{"formula": "zinc-blende copper(I) bromide", "xc": "HSE", "cell volume per atom [Å3/atom]": 23.6, "lab value": "volume 23.09 Å³/atom (diffraction)"}
{"formula": "SrCaF4", "sg": "P4/mmm, tetragonal", "xc": "DD-PBE0", "theoretical E_gap [eV]": 12.23}
{"formula": "Ni2InAuSn2", "sg": "P-4m2, tetragonal", "xc": "HSE", "compression modulus [GPa]": 106}
{"formula": "KBC", "sg": "P63/mmc, hexagonal", "xc": "vdW-DF3-opt1", "lowest optical-branch frequency at the BZ center (negative for an imaginary mode) [cm⁻¹]": 105.2}
{"formula": "Al5P4As", "sg": "I-4m2, tetragonal", "case": "-2.4% axial strain in the [100] direction", "xc": "GGA-PBEsol", "E_strain [meV/atom]": 4.724, "uniaxial stress σ (positive in tension) [GPa]": -2.999}
{"formula": "Mg3Zn3S2Te4", "sg": "P1, triclinic", "xc": "r²SCAN+rVV10", "average electron effective mass [m_0]": 0.19}
{"formula": "CsRbHCl", "sg": "R3m", "case": "+1.6% biaxial strain in the (0001) plane", "xc": "LDA", "cell volume per atom [Å3/atom]": 31.6}
{"formula": "Cd3MgS3Se", "sg": "R3m, rhombohedral", "xc": "r²SCAN", "cell volume per atom [Å3/atom]": 25.5}
{"formula": "In3BiSb4O12", "sg": "P1, triclinic", "xc": "r²SCAN+D4", "average electron effective mass [m_0]": 1.21}
{"formula": "LaYCuZn", "sg": "F-43m, cubic", "xc": "LDA", "ΔHf [eV atom⁻¹]": -0.19}
{"formula": "omega-phase titanium", "case": "-1.2% axial strain in the [1-100] direction", "xc": "HSE", "cell volume per atom [Å3/atom]": 16.8, "lab value": "unstrained Ti (P63/mmc): volume 17.66 Å³/atom (diffraction)"}
{"formula": "PtPd6Ag", "sg": "Fm-3m", "case": "on the lattice of PtPd6Cu", "xc": "GGA-PBEsol", "electrical resistivity at 300 K [μΩ cm]": 8.2}
{"formula": "tetragonal perovskite lead titanate", "case": "ε = -3.6% along [100], all other strain components zero", "xc": "HSE", "theoretical E_gap [eV]": 2.86}
{"formula": "K4Na2PAs", "sg": "P-6m2, hexagonal", "xc": "LDA", "ΔHf [eV atom⁻¹]": -0.39}
{"formula": "V2PdN", "sg": "R3m, rhombohedral", "xc": "OFR2", "D(E) averaged from about 0.2 eV below to about 0.2 eV above EF [states/eV per atom]": 0.675, "Fermi velocity averaged over the Fermi surface [10⁵ m/s]": 2.984}
{"formula": "Sc3In2Al", "sg": "P4/mmm, tetragonal", "xc": "vdW-DF-cx", "D(E) averaged from about 0.4 eV below to about 0.4 eV above EF [states/eV per atom]": 0.841}